First-principles data

We ran DFT (LDA) on tetragonal CaPbTe2 (P4/mmm) (+2.4% biaxial (001) strain at constant perpendicular cell length) and found that its reciprocal of the direction-averaged inverse hole effective mass is 0.155 m0, its E_strained − E_unstrained is 13.38 meV atom⁻¹ and its average in-plane stress (σxx + σyy)/2 (tensile > 0) is 2.687 GPa.

In experiments on SiC (P63mc), the volume is 10.34 Å³/atom (8-layer polytype, diffraction). We ran PET-OMat-S (machine-learned potential) on 8H-SiC and found that its average volume per atom is 10 A^3/atom.

We ran DFT (PBEsol) on CsCl-type MgTl (ε_biax = -0.75% in the (001) plane) (remark: without LO-TO splitting) and found that its highest phonon wavenumber at q = 0 (without LO–TO splitting) is 154 cm-1.

When rhombohedral H2ZrTeO6 (R-3) is calculated with DFT (PBE) (remark: doubtful), the reciprocal of the direction-averaged inverse hole effective mass is 1.135 m0.

We ran DFT (PBEsol) on tetragonal CaCu2GeSe4 (I-4) (remark: doubtful: the gap is so narrow that the bands may be inverted) and found that its CBM effective mass is 0.07 m0.

When unstrained BN (phase not stated) is measured, the static permittivity is 7.1 (298 K, from infrared measurement). We ran DFT (PBEsol) on wurtzite BN (+1.6% biaxial (10-10) strain at constant perpendicular cell length) and found that its ε(0) is 7.

When tetragonal Ba2SrSn3O9 (P4/mmm) is calculated with DFT (r2SCAN) (remark: doubtful), the reciprocal of the direction-averaged inverse hole effective mass is 1.201 m0.

When monoclinic Mo4SeTe7 (Pm) (under uniaxial strain of -0.5% in the [100] direction) is calculated with PBE+D3(BJ), the distance from Se to its farthest first-shell neighbor is 2.523 Å and the mean lateral strain ε_lat is 0.176 %.

We ran SevenNet-l3i5 (machine-learned potential) on rhombohedral Ge2SSe (R-3m) (pressurized to 0.5 GPa) and found that its average volume per atom is 21 A^3/atom.

We ran hybrid DFT (HSE06) on a nanosheet of GeTe and found that its CBM depth below vacuum is 3.3 eV.

When trigonal Sc2InGaO6 (P-3m1) (+3% uniaxial deformation along [11-20], cell otherwise fixed) is calculated with DFT (PBE), the reciprocal of the direction-averaged inverse hole effective mass is 0.627 m0, the E_strained − E_unstrained is 7.074 meV atom⁻¹ and the stress along the uniaxial loading direction (positive for tension) is 6.110 GPa.

We ran DFT (PBE) on Cd2SSe (R-3m) and found that its ΔEf is -0.5 eV/atom.

We ran DFT (PBEsol) on HfZrO4 (Cmmm) and found that its calculated minimum direct energy gap is 3.614 eV.

When Zn4S3Se (Pm) is calculated with DFT (r2SCAN), the average volume per atom is 20 A^3/atom.

When tetragonal ZrTiCu2 (P4mm) is calculated with DFT (r2SCAN), the magnetic moment is 0.4 Bohr magnetons per atom.

We ran DFT (PBEsol) on tetragonal La2ReO5 (P4/n) and found that its bulk elastic modulus is 132 GPa.

We ran PBE+D3(BJ) on trigonal In3GaSe3S (P3m1) (ε_biax = +3% in the (0001) plane) and found that its frequency of the lowest Γ-point optical mode (negative values denote imaginary frequencies) is 21.72 cm-1.

We ran DFT (PBEsol) on ZrHfCN (R3m) and found that its average volume per atom is 12 A^3/atom.

When orthorhombic NaNi3GeSi (Imm2) is calculated with DFT (PBE), the unit-cell edge length a is 6.707 Å, the length of lattice vector b is 9.333 Å and the unit-cell edge length c is 5.495 Å.

We ran DFT (PBEsol) on trigonal InGa4YN6 (P3m1) (ε_biax = -1% in the (0001) plane) and found that its strain perpendicular to the (0001) plane is 0.605 %.

We ran PET-MAD-S 1.6 (machine-learned potential) on trigonal Zn2SeTe (P3m1) (ε_biax = -1% in the (11-20) plane) and found that its frequency of the lowest Γ-point optical mode (negative values denote imaginary frequencies) is 49.46 cm-1.

We ran DFT (PBE) on hexagonal RbTlTe2 (P6_3/mmc) (remark: doubtful) and found that its electronic density of states near the Fermi level (within about 0.2 eV) is 0.269 states/eV per atom.

When tetragonal Cr4PdC2P (I4/mcm) is calculated with DFT (PBE), the magnetic moment is 0.0 Bohr magnetons per atom.

When orthorhombic Ru5Pt (Pmmn) (ε_biax = +0.75% in the (001) plane) is calculated with DFT (r2SCAN), the distance from Ru to its farthest first-shell neighbor is 2.745 Å and the strain perpendicular to the (001) plane is -0.504 %.